Task: estimate the HSE06@PBE result for SnMgSiGeN₄ (space group No. 8) (+1% biaxial strain in the (001) plane).
Answer: calculated band gap 1.8 eV

Q: What does optB88-vdW give for Hg2PF (space group R3m) (at 3 GPa)?
A: The calculated band gap is 0.0 eV.

Q: What does LDA give for Ta₃NbO₁₀ (space group No. 38)?
A: The calculated band gap is 2.6 eV.

Q: What does LDA give for Cd₂Zn₂SSe₃ (space group No. 6)?
A: The calculated band gap is 0.6 eV.

Q: What does PBE give for Sn₃SSe₅ (space group No. 156) (-3% uniaxial strain along [0001])?
A: The calculated band gap is 0.3 eV.
As measured, unstrained Sn3SSe5 (alloy, P-3m1) has an optical gap of 1.41 eV (300 K, piezoreflectance).

Q: What does PW91 give for W₂SnS₆ (space group No. 156) (+6.75% shear strain between [1-100] and [11-20])?
A: The calculated band gap is 0.0 eV.

Q: What does HSE06 give for Pb3Se2Te (space group C2/m) (Immm order)?
A: The calculated band gap is 0.9 eV.

Task: estimate the rev-vdW-DF2 result for orthorhombic CoTe₂ (space group No. 58).
Answer: calculated band gap 0.0 eV
In experiments on it, the band gap is 0 eV (a metal, no gap).

Task: estimate the PBEsol result for ReMoS₂Te₂ (space group No. 156) (-0.8% biaxial strain in the (0001) plane).
Answer: calculated band gap 0.0 eV

Task: estimate the HSE06 result for cubic SrSnO3 (space group Pm-3m).
Answer: calculated band gap 3.2 eV
Experiment gives SrSnO3 (orthorhombic, Pnma) an optical gap of 3.88 eV (powder, UV-Vis reflectance).

Q: What does PBE+D3(BJ) give for Ga₄TeSe₃ (space group No. 156) (-2.4% uniaxial strain along [11-20])?
A: The calculated band gap is 0.5 eV.

Q: What does r2SCAN give for In₆AlBN₂P₆ (space group No. 44)?
A: The calculated band gap is 0.0 eV.

Task: estimate the PBE result for CoPtAl₂ (space group No. 123) (+1% biaxial strain in the (001) plane).
Answer: calculated band gap 0.0 eV

Q: What does HSE06@PBE give for Ag₂SiF₆ (space group No. 225)?
A: The calculated band gap is 4.4 eV.

Q: What does B3LYP give for In2AlAs2Sb (space group P3m1) (remark: doubtful: the run may have ended in a false, metastable or unconverged electronic or spin state)?
A: The calculated band gap is 0.4 eV.

Q: What does SCAN give for PtNiAl₂ (space group No. 4)?
A: The calculated band gap is 0.0 eV.

Q: What does LDA give for SnSi₃C₂Ge₂ (space group No. 156) (-2% biaxial strain in the (0001) plane)?
A: The calculated band gap is 0.0 eV.

Q: What does HSE06@PBE give for perovskite LaYO₃?
A: The calculated band gap is 7.1 eV.

Q: What does PBE0@PBE give for CdSnO₃ (space group No. 155) (+1.6% biaxial strain in the (11-20) plane)?
A: The calculated band gap is 2.6 eV.
As measured, unstrained CdSnO3 (Pnma) has a band gap of 3.0 eV (powder).

Q: What does HSE06 give for AlB₃P₄ (space group No. 25)?
A: The calculated band gap is 0.6 eV.

Task: estimate the PBEsol result for a sheet of SnPtS₂Se₂.
Answer: calculated band gap 0.8 eV

Task: estimate the PBE0@PBE result for Sn₃SiO₈ (space group No. 5).
Answer: calculated band gap 3.8 eV

Task: estimate the PBE0@PBE result for Sn₃S₄Se₂ (space group No. 156).
Answer: calculated band gap 2.2 eV

Task: estimate the PBEsol result for SnGeO4 (space group Cmmm) (-2% biaxial strain in the (001) plane).
Answer: calculated band gap 1.2 eV